r2SCAN+SOC predicts that a two-dimensional structure of In2Sb4Se4Te5 has a calculated maximum bandgap in the neighbourhood of the Fermi energy of 0.497 eV and a calculated energy separation between the highest filled and lowest empty states of 0.497 eV.
r2SCAN+D3(BJ) gives tetragonal ordered Si0.5Ge0.5S2 (I4_1/a) an average electron effective mass of 0.39 m_e.
PBEsol+SOC predicts that Bi substituting for Sr in SrO2 (Cmcm) (1 in 12) has a total spin magnetic moment of the cell of 0.995 μ_B, a largest atomic spin magnetic moment of 0.260 μ_B and a largest orbital moment magnitude on any atom of 0.009 μ_B.
r2SCAN+SOC gives a Na_Zr center in tetragonal ZrS (P4/nmm) (1 in 16) (remark: doubtful: it includes the strain energy of another functional's geometry) a substitution energy E_sub of 0.08 eV.
r2SCANh predicts that a neutral Te_Se center in monoclinic TeSe2 (C2) (24-atom cell) has a calculated maximum bandgap in the neighbourhood of the Fermi energy of 1.177 eV and a calculated energy separation between the highest filled and lowest empty states of 1.177 eV.
r2SCAN predicts that tetragonal CoIrSi4 (P4/mmm) has an a-axis length of 3.803 Å and a c-axis length of 5.721 Å.
HSE06 predicts that a neutral v_Ru center in cubic V7Ru (Im-3m) (32-atom cell) has a near-Fermi-level density of states (DOS, window half-width ≈ 0.4 eV) of 0.969 states/eV per atom.
MACE-MPA-0 (machine-learned potential) gives tetragonal Ca2Ta2Ni11Pd (I4/mmm) a volume per atom of 13.6 Å³ per atom.
r2SCAN+D3(BJ)-ATM gives the (010) surface of Ag3AuS2 (Ibam) (12.7 Å film) an electron affinity (EA) of 3.46 eV.
r2SCAN+D4 gives a neutral S_i center in orthorhombic CdHg4SSe4 (Imm2) (30-atom cell) a calculated maximum bandgap in the neighbourhood of the Fermi energy of 0.200 eV and a calculated energy separation between the highest filled and lowest empty states of 0.200 eV.
HSE06 gives the Cu3Au-type TiPt3(311) surface (3.5 Å film) a work function of 4.63 eV. In experiments on TiPt3 (Pm-3m), the work function is 5.02 eV (single crystal, (111) face, ultraviolet photoelectron spectroscopy).
PBEsol predicts that orthorhombic TiSi2C3 (Imm2) has a volume per atom of 11.2 Å³ per atom.
PBEsol predicts that a neutral Mn vacancy in RbMnCl2Br (I4/mcm) (40-atom cell) has a total spin magnetic moment of the cell of 3 μ_B and a largest atomic spin magnetic moment of 4.289 μ_B.
PBEsol predicts that Cu3Sn (I4/mmm) has a near-Fermi-level density of states (DOS, window half-width ≈ 0.4 eV) of 0.273 states/eV per atom.
HSE06 gives a Sn_Al center (site 1 of 2) in tetragonal MgZr12Al3 (P4/mmm) (1 in 6) a near-Fermi-level density of states (DOS, window half-width ≈ 0.4 eV) of 0.719 states/eV per atom.
r2SCAN+rVV10 predicts that the (001) surface of Zr2NbCN2 (I4/mmm) (13.7 Å film) has a surface formation energy of 1.46 J/m².
PBEsol gives a neutral V_Al center in cubic ordered Ba0.5Sr0.5Al2 (F-43m) (24-atom cell) a near-Fermi-level density of states (DOS, window half-width ≈ 0.4 eV) of 0.523 states/eV per atom.
mTASK predicts that a neutral V_Se center in tetragonal ordered Hg0.75Zn0.25Se (I-42m) (32-atom cell) has a calculated maximum bandgap in the neighbourhood of the Fermi energy of 1.031 eV and a calculated energy separation between the highest filled and lowest empty states of 1.031 eV.
HISS predicts that monoclinic Mg2Sn2GeO8 (C2/m) has an average electron effective mass of 0.35 m_e.
PBEsol gives the orthorhombic Ca3Mg2Ga(010) surface (Cmmm) (16.1 Å film) a work function of 3.00 eV.
r2SCAN+rVV10+SOC predicts that a two-dimensional structure of rhombohedral SnAsTe3 (R3m) (3 layers) has a work function of 4.96 eV.
BEEF-vdW gives a neutral Mn_i center in trigonal Ti2MnTe6 (P-3m1) (36-atom cell, from the pure elements) (remark: doubtful: it includes the strain energy of another functional's geometry) a defect formation energy of 0.12 eV.
HSE06 gives V substituting for Ti in ScTiSi (P4/nmm) (1 in 8) a near-Fermi-level density of states (DOS, window half-width ≈ 0.4 eV) of 0.483 states/eV per atom.
SOGGA predicts that the tetragonal ThPt2(001) surface (I4/mmm) (14.3 Å film) has a near-Fermi-level density of states (DOS, window half-width ≈ 0.2 eV) of 0.335 states/eV per atom.
PET-OMat-S (machine-learned potential) predicts that a Li_Ag center in rhombohedral AgAl6 (R-3m) (1 in 4) has a substitution energy E_sub of -0.53 eV.
HSE06+BSE predicts that Cs2SO3 (P-3m1) has a binding energy E_b of the lowest-energy direct exciton of 1.396 eV, an E_X (lowest bright state) of 4.189 eV and a refractive index at 589 nm including excitonic effects of 1.761.
vdW-DF-cx predicts that the monoclinic Ba2CoN2(010) surface (C2/m) (11.2 Å film) has a near-Fermi-level density of states (DOS, window half-width ≈ 0.2 eV) of 0.580 states/eV per atom, a spin polarization around the Fermi energy of -30.47 % and a largest atomic spin magnetic moment of 0.836 μ_B.
LDA gives hexagonal TiPdIn (P-62m) an E_f of -0.49 eV per atom.
r2SCAN+SOC gives a neutral Hf_i center in tetragonal MgHf12Al3 (P4/mmm) (32-atom cell, from the pure elements) (remark: doubtful: it includes the strain energy of another functional's geometry) a defect formation energy of 4.92 eV.
PBEsol gives a neutral V_La center in rhombohedral SrLa2Rh9 (R-3m) (36-atom cell) a near-Fermi-level density of states (DOS, window half-width ≈ 0.4 eV) of 1.214 states/eV per atom.
r2SCAN predicts that a Na_Ca center in tetragonal BaCaIr2N2 (P-4m2) (1 in 4) (remark: doubtful) has a near-Fermi-level density of states (DOS, window half-width ≈ 0.4 eV) of 0.348 states/eV per atom.
HISS gives a neutral Ga vacancy (site 1 of 3) in Ga3NAsSb (Cm) (36-atom cell) a near-Fermi-level density of states (DOS, window half-width ≈ 0.4 eV) of 0.122 states/eV per atom.